1. GaCd2CuTe4 (space group I-42m, no. 121): r2SCAN volume per atom 31.1 Å³ per atom
2. Ir3ScB2 (space group P6/mmm, no. 191): r2SCAN volume per atom 12.8 Å³ per atom
3. Mo6NaSe8 (space group R-3, no. 148): PBEsol volume per atom 20.2 Å³ per atom [experiment: volume 20.66 Å³/atom (300 K, diffraction)]
4. V4SiC2 (space group Cmcm): r2SCAN volume per atom 10.8 Å³ per atom
5. Cr2MgSe4 (space group Fd-3m, no. 227): r2SCAN+rVV10 volume per atom 21.7 Å³ per atom
6. FeCoP (space group Pnma): r2SCAN volume per atom 10.8 Å³ per atom
7. ZrMn4P2 (space group P42/mnm): r2SCAN volume per atom 13.2 Å³ per atom
8. BaSiTeO6 (space group P312, no. 149): r2SCAN volume per atom 14.0 Å³ per atom
9. AlSiCN (space group Pmn21, no. 31): r2SCAN volume per atom 10.4 Å³ per atom
10. Ga4In2O9 (space group P-1, no. 2): r2SCAN volume per atom 11.7 Å³ per atom
11. Ba2O5S (space group Ibam, no. 72): r2SCAN volume per atom 20.1 Å³ per atom
12. Co8Fe (space group I4/mmm, no. 139): r2SCAN volume per atom 11.0 Å³ per atom
13. ZnBi2O5 (space group Pbca, no. 61): r2SCAN volume per atom 13.9 Å³ per atom
14. Al6Fe (space group Cmcm, no. 63): r2SCAN volume per atom 14.7 Å³ per atom
15. Hg3Se2F2 (space group I213): r2SCAN+rVV10 volume per atom 20.4 Å³ per atom
16. Pt2LaSi2 (space group P4/nmm, no. 129): r2SCAN volume per atom 18.3 Å³ per atom
17. SnHg2Th (space group I4/mmm, no. 139): r2SCAN volume per atom 25.8 Å³ per atom
18. CuNaS2 (space group P21/c, no. 14): r2SCAN+rVV10 volume per atom 19.6 Å³ per atom
19. Co2KSe2 (space group I4/mmm, no. 139), treated as non-magnetic: r2SCAN volume per atom 19.0 Å³ per atom
20. Zn3Ni2Y4 (space group Cmmm, no. 65): r2SCAN volume per atom 20.8 Å³ per atom
21. NbTh2B6C3 (space group P6/mmm, no. 191): PBEsol volume per atom 10.8 Å³ per atom
22. cubic Laves phase Al2La: r2SCAN volume per atom 22.4 Å³ per atom
23. Bi3LaS6 (space group P21/m, no. 11): r2SCAN+rVV10 volume per atom 24.7 Å³ per atom
24. rocksalt BaSe: r2SCANh volume per atom 36.7 Å³ per atom [experiment: volume 35.94 Å³/atom (diffraction)]
25. GeAs2S6 (space group R3, no. 146): r2SCAN+rVV10 volume per atom 22.7 Å³ per atom
26. Ru3YB2 (space group P6/mmm, no. 191): r2SCAN volume per atom 13.1 Å³ per atom [experiment: volume 13.13 Å³/atom (diffraction)]
27. IrCaNaH6 (space group F-43m, no. 216): r2SCAN volume per atom 10.3 Å³ per atom
28. Sn3Na4S8 (space group C2/c, no. 15): r2SCAN+rVV10 volume per atom 23.9 Å³ per atom
29. EuMg2H6 (space group P4/mmm): r2SCAN volume per atom 12.3 Å³ per atom
30. LaPS3 (space group Pna21, no. 33): r2SCAN volume per atom 22.9 Å³ per atom
31. Ni3Sn-type Pt3U: r2SCAN volume per atom 17.8 Å³ per atom [experiment: volume 17.62 Å³/atom (diffraction)]
32. BaLi4Sb2 (space group R-3m, no. 166): r2SCAN+rVV10 volume per atom 24.6 Å³ per atom